Formula  Method  Volume [Å³/atom]  experimental value
Cr3Si-type Nb₃Pt  PBEsol  16.9  volume = 17.13 Å³/atom (diffraction)